{"compound": "B4NPAs2", "space_group": "P-4m2", "method": "SCAN", "volume [Å³/atom]": 11.1}
{"compound": "Bi2O2Se (bismuth oxyselenide)", "space_group": "I4/mmm", "method": "r²SCAN", "volume [Å³/atom]": 18.6, "measured": "volume = 18.49 Å³/atom (diffraction)"}
{"compound": "Nb1 O5 V1", "space_group": "P4/nmm", "system": "under an applied pressure of 6 GPa", "method": "HSE", "volume [Å³/atom]": 12.7}
{"compound": "Br3 Cl1 Cs1 Cu2 Tl1", "space_group": "P1", "system": "under biaxial strain of -2.4% in the (001) plane", "method": "GGA-PBEsol", "volume [Å³/atom]": 32.3}
{"compound": "La1 Sc1 Zn2", "space_group": "P4/mmm", "method": "r²SCAN+SOC", "volume [Å³/atom]": 22.1}
{"compound": "C1 N2 Nb2 Ti1", "space_group": "I4/mmm", "method": "r²SCAN", "volume [Å³/atom]": 10.6}
{"compound": "CdZn3W4O16", "space_group": "P2", "method": "r²SCAN", "volume [Å³/atom]": 11.4}
{"compound": "Si2 Ti1 V2", "space_group": "P4/mbm", "method": "PET-MAD-S 1.6 (machine-learned potential)", "volume [Å³/atom]": 13.7}